{"formula": "Sr2Ga3", "sg": "Fdd2", "xc": "r2SCAN", "atomic volume [Å^3/atom]": 26}
{"formula": "Ta4CoAs", "sg": "P4/mcc", "xc": "r2SCAN", "atomic volume [Å^3/atom]": 16}
{"formula": "Hf3NiAl3Ge2", "sg": "P-62m", "xc": "r2SCAN", "atomic volume [Å^3/atom]": 16}
{"formula": "Mg3Rh13", "sg": "Amm2", "xc": "r2SCAN", "atomic volume [Å^3/atom]": 14}
{"formula": "C3H12N12O3", "sg": "P-1", "xc": "r2SCAN+rVV10", "atomic volume [Å^3/atom]": 9, "experiment": "volume = 8.93 Å³/atom (100 K, diffraction)"}
{"formula": "C11H8N2", "sg": "P-1", "xc": "r2SCAN+rVV10", "atomic volume [Å^3/atom]": 10, "experiment": "volume = 10.83 Å³/atom (296 K, diffraction)"}
{"formula": "Sr4Nb2O9", "sg": "P1", "xc": "r2SCAN", "atomic volume [Å^3/atom]": 16}
{"formula": "Hf2ZrPd4Si4", "sg": "Immm", "xc": "r2SCAN", "atomic volume [Å^3/atom]": 16}
{"formula": "PdTeSe3", "sg": "P-1", "xc": "r2SCAN+rVV10", "atomic volume [Å^3/atom]": 27}
{"formula": "Sc4MgCu3", "sg": "Pmmm", "xc": "r2SCAN", "atomic volume [Å^3/atom]": 18}
{"formula": "BiPoBr", "sg": "P3m1", "xc": "r2SCAN+rVV10", "atomic volume [Å^3/atom]": 36}
{"formula": "K3HBr2", "sg": "P-3m1", "xc": "r2SCAN+rVV10", "atomic volume [Å^3/atom]": 31}
{"formula": "Ag7SnTe6", "sg": "R3", "xc": "r2SCAN+rVV10", "atomic volume [Å^3/atom]": 26}
{"formula": "Rb2KNpS4", "sg": "P2/m", "xc": "r2SCAN+rVV10", "atomic volume [Å^3/atom]": 30}
{"formula": "Ca3Ir2Si3", "sg": "Pnma", "xc": "r2SCAN", "atomic volume [Å^3/atom]": 20}
{"formula": "VCrMn", "sg": "P4mm", "xc": "r2SCAN", "atomic volume [Å^3/atom]": 13}